Calculated properties

CeHI2 in P6_3/mmc | LDA | computed energy band gap 0.00 eV
ScPd2AgGa2 in P-3m1 | PBEsol | computed energy band gap 0.00 eV
cinnabar (HgS) in P3221 | evGW@r2SCAN | computed energy band gap 2.35 eV; vs measured: band gap = 2.0 eV
AuPd2 in Fm-3m | LDA | computed energy band gap 0.00 eV
InGaAl2N4 in I-42m | GW (G0W0@r2SCAN) | computed energy band gap 3.31 eV
FeCr2S4 in C2/m, at 12 GPa | HSE03 | computed energy band gap 0.00 eV
AuBSe2 in I-42d | HSE03 | computed energy band gap 1.37 eV
La3O4Br in P4/mmm, at the lattice parameters of Ac3O4Br | PBEsol | computed energy band gap 2.91 eV
MoSiC2 in P6_3mc | HSE06 | computed energy band gap 0.00 eV
BeHg4Se5 in I-4, -2% biaxial strain in the (001) plane | r2SCAN+D3(BJ) (remark: doubtful: the gap is so narrow that the bands may be crossed or inverted) | computed energy band gap 0.09 eV
Cu3Ni2 in C2/m | HSE06 | computed energy band gap 0.00 eV
CsLuO2 in R-3m | HSE06 | computed energy band gap 3.77 eV